Calculated properties

Within Meep, on r²SCAN+rVV10, TaAsSe in Immm is found to have a wire-grid extinction ratio at 365 nm of 42.3 dB and a wire-grid transmittance at 365 nm of 62 %. TiCuAl4 in I4/mmm was studied in r²SCAN, where its resistivity at 300 K of a square wire 8 nm wide in r2SCAN equals 26.3 μΩ cm. Within r²SCAN, from the Fermi surface, BNi₄Pr in P6/mmm, hexagonal is found to have a mean plasma frequency of 3.45 eV. As₃GaIn₂Mg₂Se₃Zn in Pmm2, orthorhombic was studied in r²SCAN, where its shear modulus equals 26 GPa and its Young's modulus equals 67 GPa. Within r²SCAN, Al₂O₃ in C2/m, monoclinic is found to have an electronic permittivity of 2.70, a lowest optical vibration at Γ of 65 cm⁻¹ and a highest vibration at Γ, with the longitudinal shift of 1199 cm⁻¹. When Al2O3 (phase not stated) is measured, the electronic permittivity is 3.1 (square of refractive index). Within rev-vdW-DF2, BiO₂Tl in Pm, monoclinic is found to have a net moment of 0.00 μB/atom. Within r²SCAN, Cu4B9Se9 in P-1 is found to have an energy above competing phases of 10 meV/atom. CF₆O in Imm2, orthorhombic was studied in BSE on r²SCAN, where its linear dichroism of the O K edge equals 24.55 Mb and its depth of the O K edge's first peak under the conduction band by the Bethe-Salpeter equation equals 10.2 eV. O₅Sb₂Sr₂ in P2₁/m, monoclinic was studied in r²SCAN, where its volume equals 18.3 Å³/atom. Within r²SCAN+rVV10, Al₂As₂Se₂Si in P-42m, tetragonal is found to have a net moment of 0.00 μB/atom. Within r²SCAN with the gap of HSE06, with independent particles, F₂Gd₂O₄TeY₂ in P2₁/c, monoclinic is found to have a film's extinction coefficient k at 193 nm of 1.14 and a film's refractive index n at 193 nm of 2.10. ordered Mg₀.₅Cd₀.₅SnP₂ in I-4, tetragonal was studied in r²SCAN+rVV10, where its lattice thermal conductivity along a at 300 K by the Boltzmann equation in r2SCAN equals 14.57 W/(m K), its lattice thermal conductivity along b at 300 K by the Boltzmann equation in r2SCAN equals 14.57 W/(m K), its lattice thermal conductivity along c at 300 K by the Boltzmann equation in r2SCAN equals 14.57 W/(m K), its free path beyond which half of the heat is carried at 300 K by the Boltzmann equation in r2SCAN equals 314.8 nm, its mean lattice thermal conductivity with one isotope of each element at 300 K by the Boltzmann equation in r2SCAN equals 15.33 W/(m K) and its share of the heat-carrying phonons' scattering that is by four-phonon collisions at 300 K by the Boltzmann equation in r2SCAN equals 14.6 %. Within GGA-PBEsol, KPdTe in Pnma, orthorhombic is found to have an energy of formation of -0.64 eV/atom. RaNbO3 in Pm-3m was studied in HSE, where its volume equals 14.0 Å³/atom. 4H-GaSe was studied in an independent-particle absorption spectrum (r²SCAN, shifted to HSE06's gap), where its theoretical height of the onset of absorption above the band gap equals 0.33 eV, its birefringence at 589 nm equals 0.056 and its refractive index at 589 nm equals 2.93. Measurements on GaSe (phase not stated) find a size of the birefringence of 0.373 (single crystal, negative (ne < no)) and a refractive index of 3 (at 514 nm, coarsely rounded value). Within DD-r²SCANH, Dy₂O₂Se in P-3m1, trigonal (remark: 4f levels left out) is found to have an excess of the least direct gap over the band gap by DD-r2SCANH of 0.21 eV. KN₁₁Si₆Th₂ in P4bm, tetragonal was studied in at 0 K, r²SCAN, where its largest clamped Pockels coefficient r equals 4.10 pm/V, its largest clamped n³r equals 45.4 pm/V and its clamped n³r over the permittivity along the field in the best direction equals 3.23 pm/V. Nb2VMo2ReAl2 in C2 (wavelength: 633, thickness: 10) was studied in r²SCAN, where its least plasma energy over polarisations equals 2.55 eV, its ratio of the second-greatest to the greatest of the three principal plasma energies equals 0.98, its reflectance at 633 nm equals 57 %, its plasmonic quality −ε1/ε2 at 633 nm equals 0.00, its lightness L* equals 79 and its redness a* equals 1. Within isotropic Eliashberg theory in r²SCAN, ScZr3N4 in Pm-3m is found to have a superconducting temperature by isotropic Eliashberg theory in r2SCAN, with any correction for spin-orbit coupling of 5.6 K. Within r²SCAN+rVV10, Cl₂FGaO₃S in P-1, triclinic is found to have a volume of 19.3 Å³/atom. Within r²SCAN+rVV10, BeS(110) in P4₂/mnm, tetragonal is found to have a surface energy of 0.73 J/m2. Within r²SCAN+rVV10, HP-Bi₂O₃ in P31c, trigonal is found to have a bulk modulus of 52 GPa. In experiments on it, the bulk modulus is 32.8 GPa (equation of state from high-pressure diffraction). Within r²SCAN, AuCsP₂Si in Cmme, orthorhombic is found to have a volume of 27.2 Å³/atom. BiO₃Tl₃ in P2₁3, cubic was studied in r²SCAN, where its density equals 8.47 g/cm³, its energy above competing phases equals 35 meV/atom and its cohesive energy equals 3.30 eV/atom. Within r²SCAN, As₂MgZn₂ in P4₂/nmc, tetragonal is found to have a net moment of 0.00 μB/atom. In2GaAsS3 in P3m1 was studied in HSE06+D3, where its net moment equals 0.00 μB/atom. CoGeTe in P2₁/c, monoclinic was studied in Boltzmann transport with scattering in proportion to the density of states (r²SCAN's bands fitted to HSE06's, with spin-orbit coupling), where its Seebeck coefficient without doping at 600 K, with scattering in proportion to the density of states equals 180 μV/K, its Seebeck coefficient with 10²¹ electrons per cm³ at 600 K, with scattering in proportion to the density of states equals -45 μV/K and its Seebeck coefficient with 10²¹ holes per cm³ at 600 K, with scattering in proportion to the density of states equals 13 μV/K. Pt2TiO6 in Pnn2 was studied in r²SCAN, where its bulk modulus equals 222 GPa. F₃NO in R3m, rhombohedral was studied in HSE06+D3, where its net moment equals 0.00 μB/atom. Within r²SCAN, ordered Sn₀.₅Ge₀.₅ in R-3m, rhombohedral is found to have a volume of 28.9 Å³/atom. Within r²SCAN, Li₂Pd in P6/mmm, hexagonal is found to have an energy of formation of -0.34 eV/atom. MgBe7Te8 in C2 was studied in r²SCAN+rVV10, where its bulk modulus equals 57 GPa.